Task: estimate the hybrid DFT (HSE06) result for PbHgSTe (P3m1).
Answer: theoretical smallest direct gap 0.737 eV

Task: estimate the MACE-MPA-0 (machine-learned potential) result for Lu4Y2O9 (R3, #146).
Answer: shear modulus (Hill average) 52.25 GPa, Young's modulus (Hill average) 141.2 GPa, elastic constant C11 269.9 GPa, elastic constant C12 150.2 GPa, elastic constant C13 106.5 GPa and elastic constant C33 197.2 GPa

Q: What does revTPSS give for ordered BaZr0.5Ti0.5O3 (P4/mmm, #123)?
A: The hole mass (harmonic mean over directions) is 1.211 m_e.

Task: estimate the DFT (PBE) result for NaLaSn2O6 (I-42m, #121).
Answer: volume 13 Å³/atom

Q: What does r²SCAN+D3(BJ) give for PtSeTe (P-3m1, #164) (ordered P-3m1 structure with 25% unlike-atom pairs)?
A: The density of states within about 0.4 eV of the Fermi level is 0.289 states/eV per atom and the energy relative to the P-3m1 order with 50% unlike pairs is 7.983 meV/atom.

Task: estimate the PBE+D3(BJ) result for Sn2ZrS6 (P-3m1, #164).
Answer: lowest optical phonon at the zone centre (negative if imaginary) 22.42 cm⁻¹, mean electronic relative permittivity 8.632 and long-wavelength refractive index (mean over directions) 2.938

Q: What does HSEsol give for a sheet of ordered Sn0.5Ge0.5O (uniaxial ε = +1.2% along the shortest lattice translation)?
A: The ionization energy is 6.1 eV.

Q: What does PET-OMat-S (machine-learned potential) give for InNbO2Te2 (P21)?
A: The volume is 23 Å³/atom.

Task: estimate the DFT (PBE) result for HfSi4C5 (P3m1, #156).
Answer: formation energy -0.1 eV/atom

Q: What does PBE+U give for Cs2KVF6 (R-3m, #166)?
A: The lattice constant a is 6.515 Å and the lattice constant c is 16.04 Å.

Q: What does hybrid DFT (HSE06) give for Mg4CdTe5 (R3m)?
A: The theoretical smallest direct gap is 2.383 eV.

Q: What does DFT (PBE) give for FeCoSi (P-3m1, #164) (biaxially strained by -1.2% in the (0001) plane)?
A: The volume is 11 Å³/atom.

Task: estimate the PET-OMat-S (machine-learned potential) result for CuRhAs (P-62m, #189).
Answer: bulk modulus 145 GPa

Task: estimate the DFT (PBE) result for α-BiFeO3 (biaxially strained by -2% in the (10-10) plane) (remark: not the ground state).
Answer: net magnetic moment 0.7 μB/atom
When BiFeO3 (perovskite) is measured, the saturation moment per atom is 0.01 μB (in a saturating field, 5 K, weak ferromagnetism of canted antiferromagnet, epitaxial film, SQUID magnetometry).

Q: What does DFT (PBE) give for W3GeSi5 (Cm)?
A: The density of states within about 0.2 eV of the Fermi level is 0.113 states/eV per atom.

Task: estimate the DFT (PBE) result for Li2Si (R-3m, #166) (-3% uniaxial deformation along [0001], cell otherwise fixed).
Answer: density of states within about 0.2 eV of the Fermi level 0.194 states/eV per atom

Task: estimate the DFT (PBE) result for CdZn2Se3 (P3m1) (+0.5% uniaxial strain along [11-20]).
Answer: theoretical smallest direct gap 0.700 eV

Q: What does MACE-MPA-0 (machine-learned potential) give for HfRu2IrO8 (Pmmm, #47) (biaxially strained by +3% in the (100) plane)?
A: The volume is 12 Å³/atom.

Task: estimate the SCAN result for GaSb (R-3m, #166) (at 2 GPa).
Answer: density of states within about 0.2 eV of the Fermi level 0.484 states/eV per atom and mean Fermi velocity 13.54 10⁵ m/s

Q: What does MACE-MPA-0 (machine-learned potential) give for MgCdZn4O6 (P2/m, #10)?
A: The formation energy is -1.6 eV/atom.

Q: What does DFT (PBE) give for Y2Sc4AlN7 (Imm2, #44) (uniaxial strain ∥ [100]: +3%)?
A: The energy relative to the unstrained cell is 10.99 meV/atom and the uniaxial stress, positive in tension is 9.564 GPa.

Task: estimate the PET-OMat-S (machine-learned potential) result for Cd2SSe (P4/mmm) (started as P4/mmm).
Answer: formation energy -0.5 eV/atom

Task: estimate the DFT (PBEsol) result for Nowotny–Juza LiZnP.
Answer: theoretical smallest direct gap 1.642 eV

Task: estimate the DFT (LDA) result for ScAl2BiO6 (R3, #146).
Answer: theoretical smallest direct gap 2.966 eV

Task: estimate the DFT (LDA) result for RhPd2Ni (Pmm2, #25).
Answer: density of states within about 0.2 eV of the Fermi level 1.920 states/eV per atom, mean Fermi velocity 2.088 10⁵ m/s, spin polarisation near the Fermi level -8.04 % and largest spin moment on one atom 0.456 μB

Task: estimate the DFT (r2SCAN) result for a sheet of Pt4SeS7 (remark: doubtful).
Answer: electron affinity 4.7 eV

Task: estimate the DFT (PBE) result for ordered Sn0.5Si0.5O2 (P-3m1, #164).
Answer: volume 22 Å³/atom

Q: What does HSEsol give for VSn2S5Se (P3m1)?
A: The theoretical band gap is 0.0 eV.

Task: estimate the DFT (PBEsol) result for PbTi2SnO6 (P4/mmm, #123).
Answer: formation energy -2.4 eV/atom

Q: What does DFT (r2SCAN) give for CaMnBi2 (P4/nmm, #129) (biaxially strained by -3% in the (110) plane)?
A: The density of states within about 0.2 eV of the Fermi level is 0.186 states/eV per atom and the largest spin moment on one atom is 3.884 μB.
When unstrained CaMnBi2 (P4/nmm) is measured, the ordered moment is 3.68 μB (single crystal, for Mn, 50 K, single-crystal neutron diffraction).

Task: estimate the DFT (r2SCAN) result for RbMn2O3 (R-3m, #166).
Answer: net magnetic moment 1.3 μB/atom

Task: estimate the DFT (PBEsol) result for PdAuBi8 (C222) (-2% biaxial strain in the (100) plane).
Answer: volume 28 Å³/atom